DFT results

BaScZn4 (Pmmm)
functional: DFT (r2SCAN)
remark: without LO-TO splitting
ω_max(Γ): 220 cm⁻¹

RhNiCuAl3 (P4mm)
functional: DFT (r2SCAN)
remark: without LO-TO splitting
ω_max(Γ): 383 cm⁻¹

tetragonal CdSiN2 (I-42d)
functional: PET-MAD-S 1.6+D3(BJ) (machine-learned potential)
remark: without LO-TO splitting
ω_max(Γ): 925 cm⁻¹

monoclinic C2HgN2S2 (C2/m), at 1 GPa
functional: r2SCAN+D3(BJ)
remark: without LO-TO splitting
ω_max(Γ): 2144 cm⁻¹
experiment: C2HgN2S2 (C2/m) at ambient pressure: highest zone-centre phonon = 2112 cm⁻¹ (Raman spectroscopy)

orthorhombic Ca2BiSb2 (Immm)
functional: BEEF-vdW
remark: without LO-TO splitting
ω_max(Γ): 167 cm⁻¹

orthorhombic HfSn2SiO8 (Cmm2)
functional: DFT (PBEsol)
remark: without LO-TO splitting
ω_max(Γ): 805 cm⁻¹

orthorhombic B3N2P (Imm2), +2.4% biaxial strain in the (100) plane
functional: SOGGA11
remark: without LO-TO splitting
ω_max(Γ): 928 cm⁻¹

B20 PdAl, +2% biaxial strain in the (001) plane, other dimensions held
functional: PET-MAD-S 1.6 (machine-learned potential)
remark: without LO-TO splitting
ω_max(Γ): 302 cm⁻¹

Mn3Mo (Immm)
functional: DFT (PBEsol)
remark: without LO-TO splitting
ω_max(Γ): 296 cm⁻¹

VSb2 (I4/mcm), on the lattice of FeSb2
functional: HISS
remark: without LO-TO splitting
ω_max(Γ): 208 cm⁻¹

tetragonal Be2CuAlTe4 (I-42m)
functional: vdW-DF2
remark: without LO-TO splitting
ω_max(Γ): 420 cm⁻¹

monoclinic Ga4NP2As (Cm), +2.4% biaxial strain in the (001) plane, other dimensions held
functional: SevenNet-0 (machine-learned potential)
remark: without LO-TO splitting
ω_max(Γ): 365 cm⁻¹

damiaoite (PtIn2), +2.4% biaxial strain in the (111) plane
functional: hybrid DFT (HSE06)
remark: without LO-TO splitting
ω_max(Γ): 139 cm⁻¹

orthorhombic Sc4AsSe3 (Cmmm), +1% biaxial strain in the (001) plane
functional: DFT (r2SCAN)
remark: without LO-TO splitting
ω_max(Γ): 259 cm⁻¹

Ag3AsSe4 (P-43m)
functional: HISS
remark: without LO-TO splitting
ω_max(Γ): 283 cm⁻¹

hexagonal WHfS4 (P-6m2)
functional: r2SCAN+D3(BJ)
remark: without LO-TO splitting
ω_max(Γ): 417 cm⁻¹